{"formula": "ordered Sn₀.₅Ge₀.₅", "sg": "F4̄3m", "xc": "r²SCAN", "Hill shear modulus [GPa]": 36.95, "E_Hill [GPa]": 90.71, "stiffness matrix element C11 [GPa]": 90.18, "stiffness matrix element C12 [GPa]": 38.16, "stiffness matrix element C44 [GPa]": 46.75}
{"formula": "zinc-blende gallium arsenide", "xc": "r²SCAN", "Hill shear modulus [GPa]": 47.02, "E_Hill [GPa]": 116.4, "stiffness matrix element C11 [GPa]": 118.3, "stiffness matrix element C12 [GPa]": 51.96, "stiffness matrix element C44 [GPa]": 59.43, "experiment": "shear modulus = 46.6 GPa, Young's modulus = 119 GPa (single crystal), C11 = 120 GPa (zincblende), C12 = 53.8 GPa (cubic, single crystal), C44 = 59.44 GPa (β-ZnS type, single crystal, 298 K)"}